Computed values

formula  space group  system  measured  method  remark  calculated band gap [eV]
HfZr<sub>3</sub>Pd<sub>8</sub>  No. 71  -  -  rVV10  -  0.00
InVO<sub>4</sub>-III  -  shear strain of +0.75% between the [010] and [001] directions  -  SOGGA11-X  -  6.99
VIrSi  No. 216  -  -  HSE06  -  1.18
RbGeSbBr<sub>6</sub>  No. 149  -  -  DD-PBE0  -  4.19
Rb<sub>3</sub>Al<sub>2</sub>GaBi<sub>3</sub>H<sub>3</sub>  No. 146  -  -  HSE06  -  0.88
Zr<sub>4</sub>CoAg  No. 123  -  -  PBEsol  -  0.00
AlBr<sub>2</sub>I  No. 2  2 GPa  -  HSE06+D3(BJ)  -  4.54
Ta<sub>2</sub>NbV<sub>3</sub>Mn<sub>6</sub>  No. 65  -  -  AM05  -  0.00
Sc<sub>4</sub>PdAg<sub>3</sub>  No. 123  -  -  HSE12s  -  0.00
LuC<sub>8</sub>  No. 191  -  -  HSE06  -  0.00
Rb<sub>3</sub>ClIBr  No. 44  -  -  r2SCAN+D3(BJ)-ATM  -  4.54
GeGaAsS  No. 156  -  -  r2SCANh  -  1.61
CoNiAl<sub>2</sub>  No. 123  -  -  HSE06  -  0.00
Al<sub>5</sub>P<sub>3</sub>Sb<sub>2</sub>  No. 160  -4.5% (10-10) biaxial strain  -  HISS+SOC  -  0.24
W<sub>2</sub>TiSi<sub>2</sub>C<sub>5</sub>  No. 160  -  -  HSE06  -  0.00
MgZn2S3  Imm2  -  -  HISS  -  4.25
AsSeBr  P21/m  on the lattice of AsSeCl  -  rVV10  -  0.90
MgAg<sub>2</sub>SnS<sub>4</sub>  No. 111  -  -  HSE06  -  1.63
Y<sub>2</sub>TiNbGe<sub>2</sub>  No. 115  -  -  LAK  -  0.00
ZrSn3Se8  P2/m  on the lattice of VSn3Se8  -  rVV10  -  0.00
Sr<sub>2</sub>ZnCd<sub>3</sub>Ga<sub>2</sub>Si<sub>2</sub>  No. 5  -  -  r²SCAN  -  0.00
wurtzite InP  P63mc  +0.75% uniaxial strain along [1-100]  InP (P63mc): band gap 1.42 eV (nanostructure, 300 K, photoluminescence)  TASK  -  1.81
Sn4SSe2Te  R3m  -  -  optB88-vdW  doubtful: the cells may differ in a second way, such as a distortion that only some of them made, so their differences needn't come from the stated change  0.29
CsRbLi2Mg2O4  Cm  -  -  HSE06  -  4.83